DFT results

| Formula | Space group | Functional | Result | experiment |
|---|---|---|---|---|
| Ba2P2O7 | C2/m | DFT-PBE | atomic volume 17.1 Å³/atom | Ba2P2O7 (Pnma): volume 16.36 Å³/atom (296 K, diffraction) |
| silver(I) telluride | P6$_{3}$/mmc | DFT-PBE | calculated density 2.51 g/cc; energy relative to competing phases 145 meV/atom; cohesive energy E$_{c}$ 2.40 eV per atom | Ag2Te (P21/c): cohesive energy 2.82 eV per atom (heats of formation); Ag2Te (orthorhombic): density 8.4 g/cm³ (298 K) |
| HfNAt | Pmmn | r2SCAN+rVV10 | ΔE$_{f}$ -1.54 eV per atom | - |
| NiRuCl6 | R-3 | r2SCAN+U | calculated density 3.73 g/cc; energy relative to competing phases 92 meV/atom | - |
| Al$_{3}$Ni$_{2}$U | P6/mmm | DFT-r2SCAN | calculated density 7.71 g/cc; energy relative to competing phases 4 meV/atom; cohesive energy E$_{c}$ 4.79 eV per atom; density of states at the Fermi level 0.46 per eV per atom | - |
| CuCsO | Cmcm | PBEsol, on the structure from HSE06 | PBEsol high-frequency dielectric constant 3.85 | - |
| barium titanium sulfide | Cmc2$_{1}$ | DFT-HSE06 | computed bandgap 0.56 eV | BaTiS3 (hexagonal, P63cm): band gap 0.3 eV (approximate value) |
| MnRb$_{2}$Br$_{5}$ | P4/mmm | PET-OMat, harmonic (on a structure that the potential relaxed and DFT didn't) | minimum optical mode frequency at Γ from a machine-learning force field (MLFF, imaginary modes negative) 25 cm⁻¹; highest Γ-point phonon frequency without LO-TO splitting (machine-learning potential) 239 cm⁻¹; phonon ω$_{min}$ over cell-doubling q (ML potential, < 0 if imaginary) 6 cm⁻¹; largest imaginary phonon frequency from a machine-learning potential (given as negative, 0 if none) 0 cm⁻¹; phonon ω$_{max}$ (MLIP) 250 cm⁻¹; mean phonon frequency ⟨ω⟩ (MLIP) 84 cm⁻¹ | - |